Simulation summary

At the WC level, Sn2GeSi (C2/m) (remark: doubtful: it includes the strain energy of another functional's geometry) shows a formation energy per atom of 0.10 eV per atom.
According to DFT (PBEsol), HfTiO<sub>4</sub> (Pc) has a formation energy per atom of -3.40 eV per atom. In the lab, HfTiO4 (orthorhombic alpha-PbO2 type, disordered, Pbcn) shows a formation enthalpy of -2034 kJ/mol (powder, 298 K, oxide-melt solution calorimetry with tabulated oxide enthalpies).
According to PBE+D3(BJ), AlB5N6 (R32) has a formation energy per atom of -1.05 eV per atom.
At the DFT (PBE) level, HfZrVN<sub>3</sub> (P3m1) (remark: doubtful) shows a formation energy per atom of -1.42 eV per atom.
According to r2SCAN meta-GGA, TiNbRu<sub>4</sub>Al<sub>2</sub> (P4/mmm) has a formation energy per atom of -0.81 eV per atom.
At the AM05 level, CSi<sub>5</sub> (P-6m2) (remark: doubtful: it includes the strain energy of another functional's geometry) shows a formation energy per atom of 0.28 eV per atom.
At the PBE+D3(BJ) level, LiTa2O5 (Pmmn) shows a formation energy per atom of -2.59 eV per atom.
At the DFT (PBE) level, Pb<sub>3</sub>ZrTi<sub>2</sub>O<sub>9</sub> (P4/mmm) shows a formation energy per atom of -2.34 eV per atom.
At the DFT (PBE) level, Ca<sub>2</sub>SbTaO<sub>6</sub> (P4/mmm) shows a formation energy per atom of -2.28 eV per atom.
At the vdW-DF2 level, ZnIn<sub>2</sub>HfO<sub>6</sub> (P-6m2) (remark: doubtful: it includes the strain energy of another functional's geometry) shows a formation energy per atom of -2.12 eV per atom.
According to DFT (PBE), Ti<sub>2</sub>TaWCo<sub>8</sub> (R3m) has a formation energy per atom of -0.19 eV per atom.
At the WC level, LuAlO<sub>3</sub> (C2/m) shows a formation energy per atom of -3.24 eV per atom.
According to BLYP, AuBiSe2 (P3m1) (remark: doubtful: it relaxed to a cell whose proportions differ from the given one's by over 8%) has a formation energy per atom of -0.12 eV per atom.
According to rev-vdW-DF2, CuGeAl<sub>2</sub>S<sub>5</sub> (P3m1) has a formation energy per atom of -0.75 eV per atom.
At the DFT (PBEsol) level, Ba2AlVO6 (Pmm2) shows a formation energy per atom of -2.85 eV per atom.
According to DFT-LDA, ZnHgAsBr (P3m1) has a formation energy per atom of -0.33 eV per atom.